Computed values

r2SCANh run on AlB2-type ScB₂ finished: compression modulus = 200 GPa [experiment: bulk modulus 196 GPa (powder, high-pressure X-ray diffraction)]
r2SCAN0 run on alpha-GeSe (space group Pnma) finished: unit-cell edge length a = 11.223 Å, b lattice parameter = 3.766 Å, c-axis length = 4.654 Å [experiment: a = 10.84 Å (orthorhombic layered alpha phase, powder, Pnma setting, X-ray diffraction reference card, on the paper's own axes)]
r2SCAN+U run on thortveitite-type Mn₂P₂O₇ (space group C2/m, #12) (remark: in its own antiferromagnetic order) finished: net magnetization = 0.00 μB per atom
G0W0 from PBE run on villiaumite (NaF), r2SCAN-optimized structure finished: calculated Eg^dir = 11.37 eV [experiment: band gap 11.5 eV]